Within GGA-PBE, Cd2 Cl1 Sb1 (R3̄m, #166) (at the lattice parameters of Cd₂AsCl) is found to have an electronic DOS in a window of about ±0.2 eV centered on the Fermi energy of 0.292 states/eV per atom and a mean Fermi velocity ⟨v_F⟩ of 7.098 10⁵ m/s.

Within LDA, magnesium gallium oxide (R3m, #160) (remark: doubtful: it includes the strain energy of another functional's geometry) is found to have a ΔE (vs. Fd3̄m phase) of 14.02 meV/atom.

Within WC, C1 N1 Ta1 W1 (R3m, #160) (remark: doubtful: it includes the strain energy of another functional's geometry) is found to have a formation enthalpy of -0.42 eV/atom.

Within rSCAN, cubic zirconium mononitride is found to have a C44 of 128.2 GPa, a polycrystalline Poisson's ratio ν (Hill average) of 0.248, a polycrystalline longitudinal elastic wave velocity v_l of 8.132 km/s, an isotropic aggregate V_S of 4.710 km/s and a Debye temperature from elastic constants of 679.3 K. As measured, ZrN (Fm-3m) has a C44 of 138 GPa (rock salt), a Poisson's ratio of 0.22 (sound velocity) and a Debye temperature of 515 K (B1, calorimetric, computed per mole of metal atoms only, low-temperature specific heat).